Calculated properties

## HfVMn (space group Imma)
MACE-MPA-0 (machine-learned potential) results
remark: without LO-TO splitting
ω_max(Γ): 272 cm⁻¹

## Sb2Te3 (space group R-3m)
PBE+D3(BJ) results
cell length a: 4.277 Å
unit cell dimension c: 29.77 Å
density ρ: 6.617 g cm⁻³
nearest-neighbor distance averaged over all atoms: 3.036 Å
measured: a = 4.25 Å, density = 6.44 g/cm³ (tetradymite)

## ordered Ba0.5Sr0.5Ga4 (space group C2/m), -2% uniaxial strain along [100]
PBE results
cell length a: 11.51 Å
cell parameter along the b axis: 4.668 Å
unit cell dimension c: 9.057 Å
density ρ: 5.767 g cm⁻³
nearest-neighbor distance averaged over all atoms: 2.774 Å
minimum distance from Ba to its nearest neighbors: 3.471 Å

## Sn2CTe2 (space group I4/mmm)
r²SCAN+rVV10 results
remark: doubtful: it includes the strain energy of another functional's geometry
formation energy: 0.6 eV per atom

## L12 PtNi3 (space group Pm-3m), at 2 GPa
TPSS results
magnetic moment per atom: 0.6 μB/atom
measured: PtNi3 (Cu3Au type, Pm-3m) at ambient pressure: saturation moment per atom = 0.415 μB (0 K, ordered state)

## Bi2Se3O10 (space group C2/c), -1.2% biaxial strain in the (001) plane
PBE results
cell length a: 15.97 Å
cell parameter along the b axis: 7.787 Å
unit cell dimension c: 8.140 Å
density ρ: 5.752 g cm⁻³
nearest-neighbor distance averaged over all atoms: 1.788 Å
minimum distance from Bi to its nearest neighbors: 2.246 Å
measured: Bi2Se3O10 (C2/c): b = 7.438 Å (single crystal, 173 K, single-crystal X-ray diffraction, on the paper's own axes)

## ordered In0.2Ga0.8As (space group R3m)
LDA results
formation energy: -0.3 eV per atom

## AlSn2VO8 (space group I-4)
PBE results
mean atomic volume: 11 Å³ per atom